First-principles data

Task: estimate the DFT (r2SCAN) result for CoNiGeSi [Pmm2].
Answer: a 2.964 Å, b lattice parameter 3.360 Å, lattice constant c 4.763 Å, mass density 7.642 g/cm^3, mean distance to the closest neighbouring atom 2.347 Å and minimum distance between any two atoms 2.325 Å

Q: What does DFT (r2SCAN) give for hcp Al [P6₃/mmc]?
A: The a is 2.813 Å and the lattice constant c is 4.654 Å.

Q: What does DFT-PBEsol give for CoCu [P3̄m1]?
A: The a is 2.478 Å, the lattice constant c is 8.174 Å, the mass density is 9.358 g/cm^3, the mean distance to the closest neighbouring atom is 2.430 Å and the minimum distance between any two atoms is 2.382 Å.

Task: estimate the DFT-PBEsol result for the B_Si defect (site 2 of 4) in Si₃C₂Ge [Pmm2] (1-in-12 replacement).
Answer: a 3.126 Å, b lattice parameter 10.19 Å, lattice constant c 4.804 Å, mean dopant–neighbour distance over the 2 closest atoms 1.689 Å and ΔV_atom/V_atom -2.747 %

Task: estimate the DFT (r2SCAN) result for the Ta_Mo defect in WMoO₆ [P4/nmm] (1-in-4 replacement).
Answer: a 5.328 Å, lattice constant c 8.003 Å, mean dopant–neighbour distance over the 5 closest atoms 1.926 Å and ΔV_atom/V_atom 0.840 %

Q: What does DFT (r2SCAN) give for Si substituting for As (site 1 of 3) in Ga2PAs [Pm] (1 in 6)?
A: The a is 6.836 Å, the b lattice parameter is 3.890 Å, the lattice constant c is 9.656 Å, the mean dopant–neighbour distance over the 4 closest atoms is 2.391 Å and the ΔV_atom/V_atom is -0.259 %.

Q: What does PBE+D3(BJ) give for InGaS2 [R3m]?
A: The a is 3.726 Å, the lattice constant c is 23.65 Å, the mass density is 4.358 g/cm^3, the mean distance to the closest neighbouring atom is 2.442 Å and the mean layer spacing is 7.883 Å.

Task: estimate the DFT-PBEsol result for CoCuAl2 [P4/mmm].
Answer: a 2.835 Å, lattice constant c 5.976 Å, mass density 6.103 g/cm^3, mean distance to the closest neighbouring atom 2.474 Å and minimum distance between any two atoms 2.447 Å

Task: estimate the DFT (r2SCAN) result for CdHg₂SeTe₂ [P3m1].
Answer: a 4.551 Å, lattice constant c 11.13 Å, mass density 7.050 g/cm^3, mean distance to the closest neighbouring atom 2.760 Å and minimum distance between any two atoms 2.690 Å

Q: What does r²SCAN+D3(BJ) give for the Ti_Zr defect (site 1 of 2) in HfZr₂S₂Se₂Te₂ [C2] (1-in-6 replacement)?
A: The a is 6.554 Å, the b lattice parameter is 11.32 Å, the lattice constant c is 6.490 Å, the mean dopant–neighbour distance over the 6 closest atoms is 2.617 Å and the ΔV_atom/V_atom is -1.545 %.

Q: What does PBE+D3(BJ) give for the I_Te defect (site 1 of 3) in Nb₂W₂Se₅Te₃ [P3m1] (1-in-9 replacement)?
A: The a is 3.427 Å, the lattice constant c is 25.94 Å, the mean dopant–neighbour distance over the 3 closest atoms is 2.763 Å and the ΔV_atom/V_atom is -0.326 %.

Q: What does DFT (r2SCAN) give for the Co_Os defect in SrCaOsH₆ [F4̄3m] (1-in-4 replacement)?
A: The a is 7.386 Å, the mean dopant–neighbour distance over the 6 closest atoms is 1.603 Å and the ΔV_atom/V_atom is -1.968 %.

Task: estimate the r²SCAN+D3(BJ) result for ZnSn₃O₄ [I4mm].
Answer: a 5.367 Å, lattice constant c 9.287 Å, mass density 6.028 g/cm^3, mean distance to the closest neighbouring atom 2.075 Å and mean layer spacing 4.643 Å

Task: estimate the PBE+D3(BJ) result for Bi substituting for Se in Pt3S2Se4 [C2/m] (1 in 12).
Answer: a 6.443 Å, b lattice parameter 11.17 Å, lattice constant c 4.947 Å, mean dopant–neighbour distance over the 3 closest atoms 2.714 Å and ΔV_atom/V_atom 2.781 %

Task: estimate the DFT-PBE result for InGaS₃ [R32].
Answer: a 6.451 Å, lattice constant c 17.30 Å, mass density 4.486 g/cm^3, mean distance to the closest neighbouring atom 2.508 Å and minimum distance between any two atoms 2.455 Å

Task: estimate the DFT-PBEsol result for AlBNAs [Cm] (biaxially strained by -1.5% in the ordered crystal's own (101̄0) plane).
Answer: a 5.662 Å, b lattice parameter 3.200 Å and lattice constant c 5.674 Å

Q: What does DFT (r2SCAN) give for the Se_P defect in NbP [I4₁md] (25% Se substitution)?
A: The a is 3.365 Å, the lattice constant c is 11.55 Å, the mean dopant–neighbour distance over the 6 closest atoms is 2.595 Å and the ΔV_atom/V_atom is 2.657 %.

Q: What does DFT-PBEsol give for InGa₃O₆ [Cm]?
A: The a is 12.60 Å, the b lattice parameter is 3.141 Å, the lattice constant c is 5.942 Å, the mass density is 6.088 g/cm^3, the mean distance to the closest neighbouring atom is 1.888 Å and the angle between the a and c axes of the conventional cell is 103.0 deg.

Task: estimate the PBE+D3(BJ) result for the As_S defect in MoSTe [P3̄m1] (1-in-8 replacement).
Answer: a 3.329 Å, lattice constant c 12.81 Å, mean dopant–neighbour distance over the 3 closest atoms 2.529 Å and ΔV_atom/V_atom 0.082 %

Experimentally, Ni3Se4 (C2/m) has a = 12.15 Å (powder, diffraction, on the paper's own axes) and a density of 6.88 g/cm³ (wilkmanite).
Q: What does DFT (r2SCAN) give for wilkmanite (Ni3Se4) [C2/m]?
A: The a is 12.08 Å, the b lattice parameter is 3.625 Å, the lattice constant c is 6.145 Å, the mass density is 7.021 g/cm^3, the mean distance to the closest neighbouring atom is 2.412 Å and the angle between the a and c axes of the conventional cell is 120.1 deg.

When Se (P3121) is measured, a = 4.366, c = 4.959 Å (grey hexagonal).
Task: estimate the PBE+D3(BJ) result for Se [P3121].
Answer: a 4.059 Å and lattice constant c 5.130 Å

Q: What does DFT-PBE give for Ga₂Al₃ [C2/m]?
A: The a is 9.679 Å, the b lattice parameter is 2.898 Å and the lattice constant c is 7.067 Å.

Experiment gives Ni2TlSe2 (I4/mmm) a = 3.87, c = 13.43 Å (ThCr2Si2-type tetragonal, 300 K, powder XRD).
Task: estimate the DFT-PBEsol result for Ni₂TlSe₂ [I4/mmm].
Answer: a 3.809 Å, lattice constant c 13.16 Å, mass density 8.344 g/cm^3, mean distance to the closest neighbouring atom 2.534 Å and minimum distance between any two atoms 2.339 Å

Q: What does PBE+D3(BJ) give for Nb substituting for Zr (next to 6 Te) in Zr2SeTe3 [P3m1] (25% Nb)?
A: The a is 3.760 Å, the lattice constant c is 13.27 Å, the mean dopant–neighbour distance over the 6 closest atoms is 2.810 Å and the ΔV_atom/V_atom is -3.669 %.